Calculated properties

Cd substituting for Si (Cd_Si) in tetragonal Al7Si [P4/mmm] (substituted fraction x = 1/8) was studied in PBEsol, where its lattice constant a equals 5.670 Å, its lattice parameter c equals 3.985 Å, its ⟨d⟩ from the doped site to its 12 NNs equals 2.880 Å and its relative variation of the volume per atom equals 0.841 %.
Within HSE06, monoclinic LaCu2InO4 (lanthanum copper indium oxide) [C2/m] is found to have a calculated direct gap E_g,dir of 2.450 eV.
Neutral H in an interstitial position (H_i) in trigonal Ga4SSeTe2 [P3m1] (32-atom cell, μ_i = μ_i(pure element)) was studied in PBE+D3 (remark: doubtful: it includes the strain energy of another functional's geometry), where its E_form equals 1.24 eV.
Within HSE06, 2H-MoTe2 [P63/mmc] is found to have a calculated direct gap E_g,dir of 1.498 eV. Measurements on it find a smallest direct gap of 1.06 eV (spectroscopic ellipsometry).
Within PET-OMAD-S (machine-learned potential), an atomically thin sheet of As2PSi3 is found to have a ΔE_mix vs. isostructural 2D SiP and 2D SiAs of 5.217 meV/atom.
Within PBE, a (110) thin film of intermetallic MgTiAgTl (roughly 10 Å in thickness, outermost Tl sites occupied by Ga) is found to have a spin polarization near E_F of 16.83 % and a largest atomic spin magnetic moment of 0.689 μB.
A neutral O monovacancy (V_O) (site 2 of 3) in orthorhombic Ta2O5 (tantalum oxide) [Cmmm] (28-atom host supercell) was studied in PBEsol, where its average displacement of first-nearest-neighbor atoms away from the defect site equals 0.056 Å and its greatest distance moved by any host atom equals 0.217 Å.
Within LDA, a (110) thin film of intermetallic NiAl (roughly 14 Å in thickness, outermost Al sites occupied by Fe) is found to have a magnetic moment per atom of 0.51 μ_B/atom.